Simulation summary

tetragonal KNbO3, Ra incorporated on the K sublattice (Ra(K)), 1/6 substitution / HSE06 / calculated largest spacing between adjacent energy levels near the Fermi level 2.936 eV / calculated gap between the highest occupied and lowest unoccupied levels 0.000 eV
As3Be2PSn2 [C2] / HISS / calculated largest spacing between adjacent energy levels near the Fermi level 1.717 eV / calculated gap between the highest occupied and lowest unoccupied levels 1.717 eV
Cu3N [Pm-3m] / r²SCAN / calculated largest spacing between adjacent energy levels near the Fermi level 0.232 eV / calculated gap between the highest occupied and lowest unoccupied levels 0.232 eV; vs measured: band gap 1.75 eV
Ca2MnO3 [P-3m1] / DD-RSH-CAM / calculated largest spacing between adjacent energy levels near the Fermi level 5.479 eV / calculated gap between the highest occupied and lowest unoccupied levels 5.479 eV / maximum local spin moment 4.667 μB
Cd6SSe2Te3 [P-4m2], neutral Se vacancy, 24-atom cell / mBEEF / calculated largest spacing between adjacent energy levels near the Fermi level 1.152 eV / calculated gap between the highest occupied and lowest unoccupied levels 1.152 eV
FH4MnO5P [P-1] / PBE0-1/3 / calculated largest spacing between adjacent energy levels near the Fermi level 6.870 eV / calculated gap between the highest occupied and lowest unoccupied levels 6.870 eV / maximum local spin moment 4.648 μB
CaMnF6 [P312], neutral Mn interstitial, 24-atom cell / HSE06 (remark: doubtful) / calculated largest spacing between adjacent energy levels near the Fermi level 2.507 eV
BiInTe [Pnma], P incorporated on the Te sublattice (P(Te)), 1/8 substitution / HSE06 / calculated largest spacing between adjacent energy levels near the Fermi level 0.819 eV / calculated gap between the highest occupied and lowest unoccupied levels 0.000 eV
γ-Ge3N4, Cl incorporated on the N sublattice (Cl(N)), doped with 12.5% chlorine / HSE06 / calculated largest spacing between adjacent energy levels near the Fermi level 0.404 eV / calculated gap between the highest occupied and lowest unoccupied levels 0.404 eV
Cd5STe4 [Cm], neutral Cd vacancy (V(Cd)) (site 3 of 5), 30-site supercell / HSE06 (remark: doubtful: the moment doesn't fit the electron count, so bands are partly filled on this k-mesh) / calculated largest spacing between adjacent energy levels near the Fermi level 1.261 eV / calculated gap between the highest occupied and lowest unoccupied levels 0.000 eV / net magnetic moment of the simulation cell (spin only) 0.505 μB / maximum local spin moment 0.122 μB
PdPt3S4 [P42/m] / HSE06 / calculated largest spacing between adjacent energy levels near the Fermi level 1.221 eV / calculated gap between the highest occupied and lowest unoccupied levels 1.221 eV
huanzalaite (MgO4W), Cu incorporated on the Mg sublattice (Cu(Mg)), 1/4 substitution / DD-RSH-CAM (remark: doubtful) / calculated largest spacing between adjacent energy levels near the Fermi level 6.093 eV; vs measured: MgO4W (P2/c): optical gap 4.17 eV (at an unstated temperature, by ultraviolet–visible spectroscopy, on a sample made by solid-state reaction)